| Formula | Symmetry | System | Functional | Result | measured |
|---|---|---|---|---|---|
| WGe$_{2}$SiO$_{8}$ | C2/m | - | SevenNet-0+D3(BJ) (machine-learned potential) | atomic volume 9.8 Å^3/atom | - |
| ordered SnSe$_{0.5}$Te$_{0.5}$ | Amm2 | (001) biaxial strain, ε = -3% | rev-vdW-DF2 | longest Te–X distance (X = first-shell neighbor) 3.031 Å; ε$_{zz}$ (z normal to the (001) plane) 0.579 % | - |
| In$_{8}$TeS$_{3}$Se$_{4}$ | P3m1 | +1% axial strain in the [1$\bar{1}$00] direction | r2SCAN+D3(BJ) | lattice constant a 4.032 Å; c-axis lattice parameter 33.49 Å; calculated density 5.168 g cm⁻³; mean nearest-neighbour distance 2.627 Å; distance from selenium to the closest atom in its first coordination shell 2.641 Å; longest Se–X distance (X = first-shell neighbor) 2.649 Å | - |
| Co | Fm-3m | -0.5% uniaxial strain along [110] | GGA-PBEsol | calculated density 9.454 g cm⁻³; mean nearest-neighbour distance 2.436 Å; distance from cobalt to the closest atom in its first coordination shell 2.436 Å; longest Co–X distance (X = first-shell neighbor) 2.448 Å; average transverse strain 0.120 % | unstrained Co (β, fcc (A1), Fm-3m): density 8.7 g/cm³ (291 K) |
| WMnP2Br2 | P-6m2 | - | rev-vdW-DF2 | calculated density 5.437 g cm⁻³; mean nearest-neighbour distance 2.536 Å; lattice constant a 3.672 Å; c-axis lattice parameter 12.04 Å; average distance from the Mn site to its 6 nearest neighbors 2.707 Å | - |
| HfZrSn2S8 | C2/m | -0.5% uniaxial strain along [010] | MACE-MPA-0+D3(BJ) (machine-learned potential) | atomic volume 22.9 Å^3/atom | - |
| ordered Ta$_{0.75}$Nb$_{0.25}$Co$_{2}$ | R3m | non-spin-polarized | GGA-PBE | density of electronic states g(E) within roughly 0.4 eV on either side of the Fermi level 1.498 states/eV per atom; energy relative to the ferromagnetically initialized state 3.47 meV per Co atom | - |
| cubic cadmium sulfide | F$\bar{4}$3m | +2% axial strain in the [001] direction | Stillinger-Weber (force field) | atomic volume 25.1 Å^3/atom | unstrained CdS (F-43m): volume 24.81 Å³/atom (diffraction) |